First-principles data

Ni3Sb in Pm-3m was studied in BEEF-vdW, where its atomic volume equals 13.2 Å³ per atom. Measurements on Ni3Sb (Pmmn) find a volume of 13.02 Å³/atom (diffraction).

Within HISS+SOC, ordered In₀.₅Al₀.₅P in I4̄2d (under biaxial strain of -3% in the (001) plane) is found to have an atomic volume of 21.8 Å³ per atom.

Within DFT (r2SCAN), Ca₃GaN₃ in P4/mmm is found to have an atomic volume of 16.2 Å³ per atom.

R-phase BiFeO₃ (under biaxial strain of -2% in the (101̄0) plane) was studied in DFT (PBEsol), where its atomic volume equals 11.9 Å³ per atom. In the lab, unstrained BiFeO3 (R3c) shows a volume of 12.47 Å³/atom (295 K, diffraction).